DFT results

Task: estimate the DFT (r2SCAN) result for HfZr₂GeO₈ (Amm2, #38).
Answer: calculated band gap 3.0 eV

Q: What does MACE-MPA-0 (machine-learned potential) give for Zr₃Si₂O₁₀ (C2/m, #12)?
A: The VRH shear modulus G is 47.91 GPa, the E_VRH is 119.2 GPa, the Poisson's ratio (Hill) is 0.243, the longitudinal wave velocity of the polycrystalline aggregate is 5.639 km s⁻¹, the polycrystalline shear wave velocity is 3.284 km s⁻¹ and the elastic Debye temperature θ_D is 471.1 K.

Task: estimate the PBE+D3(BJ) result for 2H-tantalum disulfide.
Answer: E_f -1.2 eV atom⁻¹
As measured, it has a formation enthalpy of -354 kJ/mol (powder, Kubaschewski's thermochemical tables).

Task: estimate the PET-OMat-S (machine-learned potential) result for TiNiSi₂ (P4/mmm, #123) ((001) biaxial strain, ε_∥ = +2%, ε_⊥ = 0).
Answer: strain energy E_s 9.940 meV/atom and mean in-plane stress (negative in compression) 5.900 GPa

Task: estimate the DFT-PBE result for Ti₂NBr (Pmm2, #25) (under biaxial strain of +1.5% in the (001) plane).
Answer: longest Br–neighbour distance in the first coordination sphere 3.394 angstrom and strain perpendicular to the (001) plane -0.805 %

Task: estimate the PET-OMAD-S (machine-learned potential) result for Cd₆S₅Se (P3̄m1, #164) (remark: without LO-TO splitting).
Answer: top zone-centre optical mode 260 cm^-1

Q: What does SevenNet-0 (machine-learned potential) give for CoNi₃Si₈ (R3̄m, #166) (shear strain of +1.12% between the [11̄00] and [112̄0] directions)?
A: The strain energy E_s is 0.120 meV/atom and the tangential stress is 0.260 GPa.

Task: estimate the DFT-PBEsol result for KSrZrNbO₆ (P4₂/mmc, #131).
Answer: E_f -3.0 eV atom⁻¹

Task: estimate the PBE+D3(BJ) result for 2H-WSe2 (P63/mmc) (-1% biaxial strain in the (0001) plane).
Answer: lowest optical phonon frequency at Γ (imaginary shown as negative) 27.29 cm^-1

Q: What does DFT (r2SCAN) give for ordered W₀.₇₅Mo₀.₂₅S₂ (P6̄m2, #187) (at 3 GPa)?
A: The CBM effective mass is 0.50 mₑ.

Task: estimate the DFT-PBEsol result for CuSbS₂O₈ (Pm, #6) (under biaxial strain of -1.6% in the (001) plane).
Answer: longest Cu–neighbour distance in the first coordination sphere 2.015 angstrom and strain perpendicular to the (001) plane 0.683 %

Task: estimate the DFT-PBE result for V₃Sb₂Se₃ (P6̄2m, #189).
Answer: net magnetization 0.5 μ_B/atom

Task: estimate the non-SCC DFTB (tight binding) result for willemite-II silicon nitride (I4̄3d, #220) (shear strain of +1.12% between the [001] and [110] directions).
Answer: strain energy E_s 0.695 meV/atom and tangential stress 2.091 GPa

Q: What does DFT-PBE give for ordered Sn₀.₁Si₀.₄Ge₀.₅ (I4̄m2, #119) (remark: doubtful: the gap is so narrow that the bands may be inverted)?
A: The CBM effective mass is 0.22 mₑ.

Q: What does hybrid DFT (HSE06) give for ordered Cd₀.₅Hg₀.₅S (P4̄m2, #115)?
A: The calculated E_g (direct) is 1.275 eV.

Q: What does PBE0@PBE give for CsCdF₂I (Pmmm, #47) ((001) biaxial strain, ε_∥ = +1%, ε_⊥ = 0)?
A: The calculated E_g (direct) is 3.952 eV.